Simulation summary

At the r²SCAN level, BaSrZnP2 (Cmc21) shows an index of refraction for a-polarized light of 2.960, a refractive index for light polarized along the b axis of 2.923 and a refractive index for light polarized along the c axis of 2.968.
At the r2SCAN and r2SCAN+rVV10 level, copper indium selenide (CuInSe2) (I-42m) shows a no of 2.628 and a refractive index for light polarized along the c axis of 2.649. In experiments on CuInSe2 (I-42d), the refractive index is 2.95 (at 1378 nm, along c, spectroscopic ellipsometry). In experiments on CuInSe2 (chalcopyrite, I-42d), the refractive index is 2.937 (single crystal, at 1378 nm, in the basal plane, 300 K, spectroscopic ellipsometry).
According to r²SCAN, Na2O8Si3Zn (P2_1) has a refractive index for light polarized at θ = 38° from z and φ = 0° from x of 1.561, a refractive index for light polarized along the b axis of 1.577 and a refractive index for light polarized at θ = 52° from z and φ = 180° from x of 1.585.
At the r²SCAN level, CuLa2S5Sb (Ima2) shows an index of refraction for a-polarized light of 3.199, a refractive index for light polarized along the b axis of 3.097 and a refractive index for light polarized along the c axis of 3.057.
According to r²SCAN, Sm3Si6N11 (P4bm) has a no of 2.253 and a refractive index for light polarized along the c axis of 2.191.
At the r2SCAN and r2SCAN+rVV10 level, Ca3GeSe4 (Pmm2) shows an index of refraction for a-polarized light of 3.014, a refractive index for light polarized along the b axis of 2.588 and a refractive index for light polarized along the c axis of 2.750.
At the r²SCAN level, copper beryllium gallium sulfide (CuBe2GaS4) (I-42m) shows a no of 2.442 and a refractive index for light polarized along the c axis of 2.462.
According to r2SCAN and r2SCAN+rVV10, wurtzite CdSe (P63mc) has a no of 2.517 and a refractive index for light polarized along the c axis of 2.536. Experiment gives it a refractive index of 2.5481 (hexagonal, at 1013.9 nm, in the basal plane) and a refractive index of 2.56 (single crystal, at 1060 nm, along c, 293 K).
According to r2SCAN and r2SCAN+rVV10, indium tin selenide (In2SnSe5) (P1) has a refractive index for light polarized at θ = 65° from z and φ = 96° from x of 2.334, a refractive index for light polarized at θ = 32° from z and φ = −124° from x of 2.620 and a refractive index for light polarized at θ = 72° from z and φ = −3° from x of 2.753.
According to r²SCAN, AgBi(SeO4)2 (I-4) has a no of 2.157 and a refractive index for light polarized along the c axis of 2.121.
At the r²SCAN level, BaCaMgBi2 intermetallic (Cmc2_1) shows an index of refraction for a-polarized light of 3.283, a refractive index for light polarized along the b axis of 3.282 and a refractive index for light polarized along the c axis of 3.268.
At the r²SCAN level, BaAl2O(BO3)2 (R32) shows a no of 1.576 and a refractive index for light polarized along the c axis of 1.499.
At the r²SCAN level, zinc beryllium selenide (ZnBeSe2) (Pmn2_1) shows an index of refraction for a-polarized light of 2.432, a refractive index for light polarized along the b axis of 2.467 and a refractive index for light polarized along the c axis of 2.439.
At the r2SCAN and r2SCAN+rVV10 level, antarcticite (CaCl2·6H2O) shows a no of 1.577 and a refractive index for light polarized along the c axis of 1.526. When CaCl2·6H2O (P321) is measured, the refractive index is 1.55 (at 589 nm, in the basal plane, grain immersion in white light) and the refractive index is 1.495 (antarcticite, single crystal, at 589 nm, along c).
According to r²SCAN, scandium tungsten oxide (Sc2WO6) (P321) has a no of 2.240 and a refractive index for light polarized along the c axis of 2.154.
At the r2SCAN and r2SCAN+rVV10 level, GeMg3Te4 (I-42m) shows a no of 2.577 and a refractive index for light polarized along the c axis of 2.520.
According to r²SCAN, Mg2InTaO6 (R3) has a no of 1.999 and a refractive index for light polarized along the c axis of 1.975.
At the r²SCAN level, BaGe6N8 (Imm2) shows an index of refraction for a-polarized light of 2.234, a refractive index for light polarized along the b axis of 2.299 and a refractive index for light polarized along the c axis of 2.258.
At the r²SCAN level, BaO6SiTe (P312) shows a no of 1.812 and a refractive index for light polarized along the c axis of 1.717.
At the r²SCAN level, calcium yttrium aluminum oxide (CaYAl3O7) (P2_1) shows a refractive index for light polarized at θ = 83° from z and φ = 180° from x of 1.745, a refractive index for light polarized along the b axis of 1.756 and a refractive index for light polarized at θ = 7° from z and φ = 0° from x of 1.757.
According to r2SCAN and r2SCAN+rVV10, CdZnSe2 (P3m1) has a no of 2.516 and a refractive index for light polarized along the c axis of 2.560.
At the r²SCAN level, C4Mg3O12Sn (R32) shows a no of 1.824 and a refractive index for light polarized along the c axis of 1.619.
According to r²SCAN, ZnO (R3m) has a no of 2.099 and a refractive index for light polarized along the c axis of 2.109. In the lab, ZnO (wurtzite, P63mc) shows a refractive index of 2.02 (single crystal, at 589 nm, in the basal plane, 298 K). In the lab, ZnO (zincite, P63mc) shows a refractive index of 2.029 (at 589 nm, along c).
At the r²SCAN level, K3MnCrO8 (R3m) shows a no of 1.698 and a refractive index for light polarized along the c axis of 1.841.